{"compound": "Pd8Ag", "space_group": "I4/mmm", "system": "+3.6% biaxial strain in the (001) plane", "method": "r2SCAN", "DOS within ~0.2 eV of EF [states/eV per atom]": 1.682, "strain-induced change in total energy [meV atom⁻¹]": 11.82, "direction-averaged in-plane stress σip (positive for tension) [GPa]": 2.839}
{"compound": "InBPSb", "space_group": "P-4m2", "method": "PBEsol", "remark": "doubtful", "DOS within ~0.2 eV of EF [states/eV per atom]": 0.276}
{"compound": "D019 Fe3Ga", "system": "ε_biax = +1.5% in the (0001) plane", "method": "AM05", "DOS within ~0.2 eV of EF [states/eV per atom]": 0.606, "spin polarization near the Fermi level [%]": -23.75, "maximum atom-resolved spin moment [μ_B]": 2.220, "observed": "unstrained Fe3Ga (Fm-3m): ordered moment 2.18 μB (for Fe, 298 K, site D)"}
{"compound": "LaAgInGa2", "space_group": "Imm2, no. 44", "system": "lattice fixed to that of LaCuInGa2", "method": "PBEsol", "DOS within ~0.2 eV of EF [states/eV per atom]": 0.275}
{"compound": "Y2FeAu", "space_group": "P4/mmm, no. 123", "method": "HSE06", "remark": "doubtful", "DOS within ~0.2 eV of EF [states/eV per atom]": 0.445, "maximum atom-resolved spin moment [μ_B]": 2.729}
{"compound": "AuZn2Ag", "space_group": "P4/mmm", "method": "r2SCAN", "DOS within ~0.2 eV of EF [states/eV per atom]": 0.230, "average vF [10⁵ m/s]": 13.57}
{"compound": "Rh2Ni3", "space_group": "Immm, no. 71", "method": "PBEsol", "DOS within ~0.2 eV of EF [states/eV per atom]": 1.937, "spin polarization near the Fermi level [%]": -0.45, "maximum atom-resolved spin moment [μ_B]": 0.200}
{"compound": "YTiPt6", "space_group": "P4/mmm, no. 123", "system": "shear strain of +3.38% between the [110] and [001] directions", "method": "HSE03", "DOS within ~0.2 eV of EF [states/eV per atom]": 0.361, "strain-induced change in total energy [meV atom⁻¹]": 6.400, "stress in shear [GPa]": 3.815}
{"compound": "Sr2CoPO6", "space_group": "Fm-3m, no. 225", "method": "MS-B86bl", "DOS within ~0.2 eV of EF [states/eV per atom]": 0.438, "spin polarization near the Fermi level [%]": -99.97, "maximum atom-resolved spin moment [μ_B]": 2.865}
{"compound": "Li7Cu", "space_group": "Fm-3m, no. 225", "method": "PBEsol+SOC", "DOS within ~0.2 eV of EF [states/eV per atom]": 0.440}
{"compound": "Pu2O3", "space_group": "P-3m1, no. 164", "system": "uniaxial [11-20] strain of +3.6%, laterally clamped", "method": "r2SCAN", "remark": "doubtful", "DOS within ~0.2 eV of EF [states/eV per atom]": 0.901, "spin polarization near the Fermi level [%]": 100}
{"compound": "Ta2W6NbCo", "space_group": "Amm2, no. 38", "method": "LDA", "DOS within ~0.2 eV of EF [states/eV per atom]": 0.670, "spin polarization near the Fermi level [%]": 5.22, "maximum atom-resolved spin moment [μ_B]": 1.229}
{"compound": "Fe3Sn2", "space_group": "R-3m", "system": "+2% uniaxial strain along [0001]", "method": "PBEsol", "DOS within ~0.2 eV of EF [states/eV per atom]": 0.537, "spin polarization near the Fermi level [%]": 10.28, "maximum atom-resolved spin moment [μ_B]": 2.072, "strain-induced change in total energy [meV atom⁻¹]": 2.990, "uniaxial stress (tension positive) [GPa]": 3.355, "observed": "unstrained Fe3Sn2 (R-3m): ordered moment 2.1 μB (single crystal, for Fe, 5 K, saturation magnetization per Fe)"}
{"compound": "Ta2Se3", "space_group": "P21/m", "method": "optB86b-vdW", "DOS within ~0.2 eV of EF [states/eV per atom]": 0.435}
{"compound": "TaMo2Pt2Al4", "space_group": "C222", "system": "at 4 GPa", "method": "PBEsol", "DOS within ~0.2 eV of EF [states/eV per atom]": 0.790}
{"compound": "Mg4LaGa3", "space_group": "P4/mmm", "method": "HSE06", "DOS within ~0.2 eV of EF [states/eV per atom]": 0.312, "GH [GPa]": 36.89, "aggregate Young's modulus Y (VRH) [GPa]": 89.61, "stiffness matrix element C11 [GPa]": 97.22, "stiffness matrix element C12 [GPa]": 30.35, "stiffness matrix element C13 [GPa]": 28.51}